Simulation summary

At the DFT (r2SCAN) level, CrVO4-type indium orthovanadate (at 15 GPa) shows an atomic volume of 10.8 Å^3/atom. As measured, InVO4 (Cmcm) at ambient pressure has a volume of 13.53 Å³/atom (diffraction). According to HISS, rhombohedral YIn3AlN5 in R3m, rhombohedral has an atomic volume of 14.7 Å^3/atom. According to hybrid DFT (HSE06), orthorhombic Ag4Cl2IBr in Aem2, orthorhombic has an atomic volume of 30.5 Å^3/atom. According to DFT (r2SCAN), orthorhombic MgIr2Si2 in Pmmn, orthorhombic has an atomic volume of 15.3 Å^3/atom. At the SevenNet-0 (machine-learned potential) level, monoclinic Ga6As3Sb2Bi in C2/m, monoclinic shows an atomic volume of 22.6 Å^3/atom. At the DFT (PBEsol) level, GdSn in Pm-3m shows an atomic volume of 26.6 Å^3/atom. According to PET-OMAD-S (machine-learned potential), tetragonal sodium lanthanum titanate (NaLaTi2O6) in P4/mmm, tetragonal (-1% biaxial strain in the (100) plane) has an atomic volume of 11.5 Å^3/atom. At the DFT (PBEsol) level, monoclinic Ti2TaNbCo4Al4 in Cm, monoclinic (-1.5% biaxial strain in the (001) plane) shows an atomic volume of 13.4 Å^3/atom. According to SevenNet-l3i5 (machine-learned potential), YAu2GaAl in P4/nmm has an atomic volume of 20.0 Å^3/atom. According to DFT (PBEsol), orthorhombic PtCo4Ni3 in Pmm2, orthorhombic has an atomic volume of 11.1 Å^3/atom. According to HSE06+D3, orthorhombic CCl2Se4 in Pna2_1, orthorhombic has an atomic volume of 27.1 Å^3/atom. According to rev-vdW-DF2, trigonal TiNb2S2Se4 in P3m1, trigonal has an atomic volume of 21.4 Å^3/atom.